Calculated properties

We ran r2SCAN+U on CoF2 (#162) and found that its ΔH_f is -2.33 eV atom⁻¹. When CoF2 (P42/mnm) is measured, the formation enthalpy is -692 kJ/mol, or -2.39 eV/atom (298 K, thermochemical tables).
We ran r²SCAN on Zn6MoNb2 (#194) and found that its ΔH_f is -0.18 eV atom⁻¹.
When NbLaO3 (#62) is calculated with r²SCAN, the ΔH_f is -3.06 eV atom⁻¹.
We ran r2SCAN+rVV10 on Cr3N2 (#139) and found that its ΔH_f is -0.66 eV atom⁻¹.
When Mn3Ti3C (#227) is calculated with GGA-PBEsol, the ΔH_f is -0.40 eV atom⁻¹.
We ran r2SCAN+rVV10 on Mg3O2S (#59) and found that its ΔH_f is -2.47 eV atom⁻¹.
We ran r²SCAN on ordered Ta0.25Nb0.75BeB (#101) and found that its ΔH_f is -0.72 eV atom⁻¹.
When Bi4Zn3Ba3 (#194) (non-spin-polarized) is calculated with r²SCAN, the ΔH_f is -0.62 eV atom⁻¹.